compound, space group, case, theory, remark, result, experiment
InAl3AsSb3, "P3m1, No. 156", -, PET-MAD-S 1.6 (machine-learned potential), -, atomic volume 29.1 Å³/atom, -
Pt3Pd, "I4/mmm, No. 139", "biaxial ε∥ = -1.5%, (001) plane", rMS-RPBEl, -, atomic volume 14.7 Å³/atom, -
HgGeSb2, R-3m, -, DFT (LDA), -, formation energy from the elements 0.09 eV per atom, -
NbCuZn, "Cmcm, No. 63", -, DFT (r2SCAN), -, formation energy from the elements 0.02 eV per atom, -
Sn7Se5Te2, "R-3m, No. 166", shear strain of +6.75% between the [11-20] and [0001] directions, DFT-PBEsol, -, computed energy band gap 0.00 eV, -
Ir3Ru, "Imm2, No. 44", -, DFT (r2SCAN), -, density of electronic states g(E) within roughly 0.4 eV on either side of the Fermi level 1.061 states/eV per atom; highest Gamma-point phonon wavenumber of the calculated cell 221.4 cm^-1; enthalpy of mixing ΔH_mix with respect to pure P63/mmc ruthenium and P63/mmc iridium -52.99 meV per atom, -
Mo3Cr, Immm, -, hybrid DFT (HSE06), without LO-TO splitting, highest Γ-point phonon frequency 313 cm^-1, -
In3Al2Sb2As3, "R3m, No. 160", -, N12, without LO-TO splitting, highest Γ-point phonon frequency 355 cm^-1, -
MgCdZn2Te4, R3m, -, DSH+SOC, -, computed energy band gap 2.12 eV, -
InGaTe3, "Cmc21, No. 36", -, r²SCAN+D3(BJ), -, atomic volume 32.2 Å³/atom, -
ordered AlSe0.5S0.5, "Cm, No. 8", -, rev-vdW-DF2, -, formation energy from the elements -0.82 eV per atom, -
PoTeSe4, P2/m, +5.4% shear strain between [100] and [010], DFT (LDA), -, lowest zone-center optical phonon frequency (negative if imaginary) 18.78 cm^-1, -
BeCdSeTe, "Pmm2, No. 25", "biaxial ε∥ = +0.5%, (100) plane", optPBE-vdW, -, elastic strain energy 0.354 meV per atom; avg. in-plane stress (+ = tension) 0.498 GPa, -
LuNi2B2C, I4/mmm, -, DFT-PBEsol, -, "density of electronic states g(E) within roughly 0.2 eV on either side of the Fermi level 0.510 states/eV per atom; intraband plasma frequency ωp (isotropic average) 4.661 eV; in-plane Drude plasma frequency 4.706 eV; unscreened plasma frequency along c 4.569 eV; bulk resistivity × MFP, directional mean 9.978 10⁻¹⁶ Ω m²; resistivity–mean free path product in the basal plane 10.02 10⁻¹⁶ Ω m²", "plasma energy 4 eV (single crystal), plasma energy 3.3 eV (in the basal plane, at room temperature, by infrared reflectance, on a single crystal)"
KNa2YCl6, R3, -, DFT-PBEsol, -, a 7.091 angstrom; c-axis lattice parameter 19.19 angstrom; crystallographic density Dx 2.305 g/cc; mean NN distance 2.698 angstrom, -
Mg2GeO4, Fd-3m, +1% biaxial strain in the (001) plane, hybrid DFT (HSE06), -, computed energy band gap 5.13 eV, "Mg2GeO4 (spinel, Fd-3m): optical gap 5.1 eV (film, spectroscopic ellipsometry)"
MgGa2PbN4, "Pmm2, No. 25", keeping the MgGa2SnN4 lattice, HSE12, -, computed lowest direct band-gap energy E_dir 1.568 eV, -
BiSbS3, Pmn21, -, r²SCAN+D3(BJ), -, a 3.910 angstrom; length of lattice vector b 11.47 angstrom; c-axis lattice parameter 11.10 angstrom; crystallographic density Dx 5.696 g/cc; mean NN distance 2.567 angstrom, -
Li2NbAsO6, R-3, -, DFT-PBEsol, -, Debye characteristic temperature from elastic data 777.7 K, -
MgCdSi2As4, "I-4, No. 82", -, DFT-PBEsol, -, elastic stiffness coefficient c13 53.61 GPa; elastic stiffness coefficient c33 78.58 GPa; elastic stiffness coefficient c44 41.36 GPa; Poisson's ratio (Voigt–Reuss–Hill average) 0.303; polycrystalline longitudinal sound velocity 4.908 km s⁻¹; vt (polycrystal) 2.609 km s⁻¹, -
TiRh2, "Cmmm, No. 65", "+1% equibiaxial strain in (001), other strain components zero", hybrid DFT (HSE06), -, lowest zone-center optical phonon frequency (negative if imaginary) 91.00 cm^-1, -
IrGaAl2, "Cmcm, No. 63", -, HISS, -, computed energy band gap 0.00 eV, -
Ba2Zn2SiSn, "P-6m2, No. 187", -, DFT-PBEsol, -, compression modulus 44 GPa, -
ZrWS4, "P2/m, No. 10", -, vdW-DF3-opt2, -, density of electronic states g(E) within roughly 0.2 eV on either side of the Fermi level 0.537 states/eV per atom, -